Simulation summary

Q: What does DFT-PBEsol give for TaVW2 (space group Imm2)?
A: The Poisson's ratio (Hill) is 0.347, the polycrystalline longitudinal sound velocity is 4.816 km/s, the S-wave velocity of the polycrystalline material is 2.331 km/s and the Debye temperature Θ_D from the average sound velocity is 313.2 K.

Task: estimate the DFT-r2SCAN result for Si₃Al₅ (space group Cmmm) (remark: doubtful).
Answer: density of electronic states g(E) within roughly 0.2 eV on either side of the Fermi level 0.349 states/eV per atom

Q: What does HISS give for SnCeO₄ (space group P4/mmm) (-3% (001) biaxial strain) (remark: without LO-TO splitting)?
A: The top zone-centre optical mode is 694 cm^-1.

Task: estimate the r2SCAN+D3(BJ)+SOC result for InHSe (space group P1̄) (remark: doubtful: it includes the strain energy of another functional's geometry).
Answer: E_f -0.4 eV atom⁻¹

Task: estimate the AK13 result for AlIn₆P₄As₃ (space group R3m).
Answer: harmonic mean of the directional hole effective masses 0.276 m0

Q: What does BEEF-vdW give for Pt2CuLi (space group Fm-3m)?
A: The density of electronic states g(E) within roughly 0.2 eV on either side of the Fermi level is 0.694 states/eV per atom, the average electron speed at the Fermi level is 3.707 10⁵ m/s, the shear modulus (VRH average) is 30.31 GPa, the modulus of elasticity (Hill average) is 84.54 GPa, the elastic stiffness c11 is 139.9 GPa and the elastic stiffness c12 is 130.5 GPa.

Task: estimate the PET-OMAD-S (machine-learned potential) result for MgCd3Te4 (space group I-42m).
Answer: E_f -0.5 eV atom⁻¹

Task: estimate the PET-OMAD-S (machine-learned potential) result for monoclinic Ga2S3 (space group Cc).
Answer: E_f -0.7 eV atom⁻¹
In experiments on it, the formation enthalpy is -516 kJ/mol (298 K, thermochemical tables).

Q: What does DFT (LDA) give for CsAlO2 (space group I41/amd)?
A: The cell volume per atom is 16 A^3/atom.
Experimentally, CsAlO2 (Fd-3m) has a volume of 16.60 Å³/atom (diffraction).

Q: What does HSE06+D3 give for Y₂SSe₂ (space group R3̄m)?
A: The minimum optical phonon frequency ω_min at the Γ point (imaginary modes negative) is 54.39 cm^-1.

Q: What does DFT-HSE06 give for Al₅Ir (space group Pmmm) (+1.6% (010) biaxial strain)?
A: The cell volume per atom is 15 A^3/atom.

Task: estimate the DFT-HSE06 result for MnZr₂B₄ (space group Immm) (remark: doubtful).
Answer: cell volume per atom 11 A^3/atom